Computed values

Br3 Zr1 (space group P63/mcm) was studied in optB88-vdW (remark: doubtful), where its D(E) averaged from about 0.4 eV below to about 0.4 eV above E_F equals 0.290 states/eV per atom.
Within DFT-r2SCAN, a neutral Li interstitial defect (Li_i) in Ag1 I1 (space group I-4m2) (biaxially strained by +3% in the (001) plane, cell of 32 atoms) (remark: doubtful: the moment doesn't fit the electron count, so bands are partly filled on this k-mesh) is found to have a total spin moment per cell of 0.750 Bohr magnetons and a largest on-site spin moment of 0.130 Bohr magnetons.
In the lab, LiTaO3 (R3c) shows a volume of 10.57 Å³/atom (293 K, diffraction). Within SevenNet-0 (machine-learned potential), ilmenite-type LiTaO3 (space group R-3) is found to have a V/N of 11.5 Å^3/atom.
Within DFT-PBEsol, Al2 Ga3 N5 (space group Cm) is found to have a direction-averaged hole mass m_h (harmonic mean) of 0.492 mₑ.